formula	symmetry	case	experiment	functional	remark	result
AlTaCSi	R3m	-	-	r2SCAN meta-GGA	-	ΔH_f -0.22 eV/atom
MgZnO2	R-3m	+2% uniaxial strain along [1-100]	Mg0.5Zn0.5O (alloy): band gap 4.5 eV (film, metastable solid solution)	DFT-LDA	-	calculated bandgap 2.49 eV
Mg2TiGeO6	R3	-	-	rigid-ion Morse (force field)	without LO-TO splitting	highest-frequency Γ mode without LO–TO splitting 831 cm^-1
Zn2PBr	P3m1, no. 156	-	-	DFT (PBEsol)	-	calculated bandgap 0.00 eV
wurtzite ZnTe	P6_3mc, no. 186	-	ZnTe (P63mc): band gap 2.3 eV (nanostructure, micro-photoluminescence of single nanowires at room temperature)	r2SCAN+rVV10	-	calculated bandgap 1.93 eV
AgAsO2	P4mm	on the lattice of AgSbO2	-	PBE+D3(BJ)	doubtful	mean density of states in a window of roughly ±0.2 eV centred on E_F 0.152 states/eV per atom
Zr2SrBaO6	Fm-3m, no. 225	-	-	PBE0@PBE	-	calculated bandgap 5.86 eV
SnCuAg2	P-6m2, no. 187	-	-	PET-MAD-S 1.6 (machine-learned potential)	-	elastic constant C44 12.03 GPa; Poisson's ratio ν_H in the Hill approximation 0.412; longitudinal wave speed c_L in a polycrystal 3.391 km s⁻¹; polycrystalline shear wave velocity 1.314 km s⁻¹; Θ_D (elastic) 168.7 K
YBaAs	I4/mmm, no. 139	+2% biaxial strain in the (110) plane	-	rSCAN	-	mean density of states in a window of roughly ±0.2 eV centred on E_F 0.922 states/eV per atom
VTa2C3	P-3m1, no. 164	-	-	MS2	-	mean density of states in a window of roughly ±0.2 eV centred on E_F 0.402 states/eV per atom
Hf3Si3N8	R3, no. 146	-	-	PET-OMat-S+D3(BJ) (machine-learned potential)	-	bulk modulus B_0 153 GPa
Fe2Pd	I4/mmm	on the lattice of Fe2Ni	-	DFT (PBEsol)	-	calculated bandgap 0.00 eV